Simulation summary

Boltzmann equation in r²SCAN, with As's mass set to 31 gives Mg$_2$GaAsN$_4$ [Pmn2$_1$] (temperature: 300, mass of: As, mass: 31.0) a relative coherence contribution to the lattice thermal conductivity at 300 K (BTE, r2SCAN, one element's mass changed) of 0.41 %, a Γ$_{4ph}$/Γ$_{total}$ of heat-carrying phonons at 300 K (r2SCAN, BTE, mass of one element changed) of 2.0 %, a κ-weighted median phonon MFP at 300 K with mass substitution on one element (Boltzmann transport, r2SCAN meta-GGA) of 232.9 nm, a r2SCAN phonon thermal conductivity in the a direction at 300 K from Boltzmann transport theory with one element's mass artificially altered of 56.23 W m-1 K-1, a b-axis lattice thermal conductivity at 300 K (BTE, r2SCAN) with the atomic mass of one element changed of 39.30 W m-1 K-1 and a lattice thermal conductivity along the c axis at 300 K (BTE, r2SCAN, one element's mass modified) of 56.76 W m-1 K-1.
r²SCAN predicts that Sc4SiTe3 [P2/c] has a r2SCAN plasma frequency of 2.79 eV, a r2SCAN resistivity of a square wire of width 8 nm at 300 K of 49.1 μΩ-cm, a r2SCAN electron-phonon resistivity at 77 K in the Ziman approximation of 5.28 μΩ-cm, an electron mean free time in the Drude model at 300 K of 17.7 fs, a r2SCAN relative temperature coefficient of the electron-phonon resistivity, d(ln ρ)/dT, at 300 K of 0.369 % per K and a resistivity ratio of the least conductive to the most conductive direction at the r2SCAN level of 2.33.
r²SCAN gives ScMo$_2$ [Fd$\bar{3}$m] a cell volume per atom of 18 Å^3/atom.
DD-r²SCANH gives LaTmO$_3$ [Pnma] (remark: 4f levels left out) a DD-r2SCANH minimum direct gap minus fundamental gap of 0.00 eV.
r²SCAN, with independent particles predicts that Th4ZnGa3 [Amm2] (gap: HSE06) has a layer thickness d (OD = 3, λ = 193 nm) of 45 nm, a n$_{film}$(193 nm) of 1.59 and a k (film, λ = 193 nm) of 2.38.
r²SCAN gives Sr$_9$Sn$_3$N$_2$ [P$\bar{3}$m1] a phonon mean-free-path at a normalised accumulated thermal conductivity of 0.5 at 300 K (Peierls–Boltzmann equation, r²SCAN) of 6.4 nm and a Γ$_{4ph}$/Γ$_{total}$ of heat-carrying phonons at 300 K (r2SCAN, BTE) of 16.2 %.
Boltzmann equation in r²SCAN, with Os's mass set to 101.1 gives B20 osmium monosilicide (temperature: 300, mass of: Os, mass: 101.1) a relative coherence contribution to the lattice thermal conductivity at 300 K (BTE, r2SCAN, one element's mass changed) of 1.00 %, a Γ$_{4ph}$/Γ$_{total}$ of heat-carrying phonons at 300 K (r2SCAN, BTE, mass of one element changed) of 4.0 %, a κ-weighted median phonon MFP at 300 K with mass substitution on one element (Boltzmann transport, r2SCAN meta-GGA) of 51.9 nm, a r2SCAN phonon thermal conductivity in the a direction at 300 K from Boltzmann transport theory with one element's mass artificially altered of 19.77 W m-1 K-1, a b-axis lattice thermal conductivity at 300 K (BTE, r2SCAN) with the atomic mass of one element changed of 19.77 W m-1 K-1 and a lattice thermal conductivity along the c axis at 300 K (BTE, r2SCAN, one element's mass modified) of 19.77 W m-1 K-1.
r²SCAN gives the (105) surface of Ba3Au4Sn4 [Immm] an electron work function of 3.5 eV.
HSE gives gamma-lithium metaborate (temperature: 300) a lattice thermal conductivity (LTC) along the highest-LTC direction, HSE06-BTE, 300 K of 38.25 W m-1 K-1, an orientation-averaged phonon thermal conductivity at 300 K excluding phonon-isotope scattering (BTE with the HSE06 hybrid functional) of 37.96 W m-1 K-1, a relative contribution of four-phonon processes to the scattering of heat-carrying modes at 300 K, from the Boltzmann transport equation with HSE06 of 4.0 %, a phonon mean free path at 50% cumulative lattice thermal conductivity at 300 K (BTE, HSE06) of 73.1 nm, a 300 K lattice thermal conductivity (LTC) along a from the Peierls–Boltzmann equation using HSE06 of 35.84 W m-1 K-1 and a HSE06 phonon thermal conductivity in the b direction at 300 K from Boltzmann transport theory of 35.84 W m-1 K-1.
r²SCAN gives orthorhombic Fe₆TbGe₆ [Immm] a B$_0$ of 129 GPa.
r²SCAN gives CaMg$_2$Sb$_2$ [P$\bar{3}$m1] a B$_0$ of 43 GPa.
r²SCAN gives CrB-type titanium monoboride a cell volume per atom of 11 Å^3/atom. As measured, TiB (Pnma) has a volume of 10.67 Å³/atom (diffraction).
Boltzmann equation in r²SCAN predicts that potassium cyanamide [C2/m] has an off-diagonal fraction κ$_{OD}$/κ$_L$ at 300 K (BTE, r2SCAN) of 12.35 %, a r2SCAN Boltzmann-transport lattice thermal conductivity anisotropy (highest/lowest direction) at 300 K of 1.39, a worst-direction phonon thermal conductivity k$_{ph}$ at 300 K (Boltzmann transport, r2SCAN) of 2.22 W m-1 K-1, an average relative linewidth ⟨Γ/ω⟩ at 300 K from the r2SCAN phonon Boltzmann equation of 7.51 %, an average κ$_L$ at 300 K (BTE, r2SCAN) of 2.53 W m-1 K-1 and an isotropically averaged lattice contribution to the thermal conductivity for a crystallite size of 20 nm at 300 K (DFT, r2SCAN) of 1.83 W m-1 K-1.
HSE gives γ-magnesium orthogermanate a cell volume per atom of 10 Å^3/atom. Experiment gives it a volume of 10.01 Å³/atom (diffraction).
a fit to the RPA's screening (on r²SCAN's bands) predicts that GaGeI [Cmcm] has an inverse screening length μ of 1.13 Å⁻¹.
r²SCANh, of the electrons alone, at long wavelengths predicts that PbAl$_2$O$_5$ [Cmcm] has a Δn of 0.212 and a refractive index of 1.945.
r²SCAN gives chalcopyrite copper gallium telluride [I$\bar{4}$2d] a r2SCAN full-QHA average linear CTE at 300 K of 11.0 ×10⁻⁶ K⁻¹ and a percentage of the positive CTE contribution offset by negative-Grüneisen modes at 300 K (r2SCAN) of 6 %. Experimentally, it has a linear thermal expansion coefficient of 6.9 10⁻⁶/K.
r²SCAN gives NaAg$_3$Ga$_2$ [P6/mmm] a heat of formation of -0.1 eV per atom.
r²SCAN predicts that TlPd$_2$S$_3$ [P$\bar{3}$m1] has a κ$_L$ along a at 300 K (BTE, r2SCAN) of 2.40 W m-1 K-1, a κ$_L$ along b at 300 K (r2SCAN, phonon BTE) of 2.40 W m-1 K-1, a κ$_L$ along c at 300 K (r2SCAN-BTE) of 0.36 W m-1 K-1, a phonon mean-free-path at a normalised accumulated thermal conductivity of 0.5 at 300 K (Peierls–Boltzmann equation, r²SCAN) of 7.5 nm, a direction-averaged phonon thermal conductivity of the isotopically pure crystal at 300 K from the Boltzmann transport equation with r2SCAN of 1.81 W m-1 K-1 and a Γ$_{4ph}$/Γ$_{total}$ of heat-carrying phonons at 300 K (r2SCAN, BTE) of 15.4 %.
r²SCAN predicts that InZr$_3$N$_2$ [P6$_3$/mmc] has a shear modulus of 103 GPa and a Young's modulus (Y) of 257 GPa.
r²SCAN gives Ca$_4$Ni$_3$In$_{16}$ [P4/mmm] a crystal density of 6.75 g/cm³, a decomposition energy (negative if stable) of 34 meV atom⁻¹, an atomisation energy per atom of 2.99 eV per atom and a D(E$_F$) of 0.38 per eV per atom.
r²SCAN gives a (11$\bar{1}$) slab of CsRb$_2$LuTe$_3$ [C2/m] an ionization energy of 4.1 eV.
phonons at Γ and the response to a field (r²SCAN+rVV10) predicts that SrCa(O2)2 [C2] has an AMSET input static dielectric constant ε$_0$ of 8.2 and an effective energy of the polar optical phonons of 53 meV.
r²SCAN+rVV10, for the best-conducting or the mean polarisation predicts that Hf$_2$Pt$_3$ [Cmcm] (remark: above a zero of ε1 at 1.78 eV that is too damped to count) has a lowest plasmon energy (best-conducting or mean polarization) of 12.72 eV.
r²SCAN+rVV10 gives tin disulfide [R$\bar{3}$m] a shear modulus of 22 GPa and a Young's modulus (Y) of 55 GPa.
r²SCAN gives Li$_6$TlPb$_3$ [P2$_1$/m] a heat of formation of -0.3 eV per atom.
r²SCAN+rVV10 predicts that Cu2BeSiTe4 [I-4] (remark: without LO-TO splitting) has a maximum zone-center phonon frequency (no LO-TO splitting) of 448 1/cm.
rev-vdW-DF2 predicts that SbTeS4 [P2/m] has a crystal density of 4.35 g/cm³, a decomposition energy (negative if stable) of 81 meV atom⁻¹ and a D(E$_F$) of 0.48 per eV per atom.
r²SCAN gives Nd$_6$Zn$_5$ [I4/mmm] a heat of formation of -0.3 eV per atom.
r²SCAN+U predicts that NiTeO$_4$ [I4$_1$md] has a maximum local magnetic moment of 1.69 μ_B, a saturation magnetisation μ_0M_s of 0.00 T and an E(lowest non-FM order) − E(FM) of -24 meV per magnetic atom.
r²SCAN predicts that ThPtP [P$\bar{6}$m2] has a crystal density of 12.40 g/cm³, a decomposition energy (negative if stable) of -33 meV atom⁻¹, an atomisation energy per atom of 6.48 eV per atom and a D(E$_F$) of 0.68 per eV per atom.
HSE predicts that K3AlTe3 [P21/c] has a magnetic moment per atom of 0.0 Bohr magnetons per atom.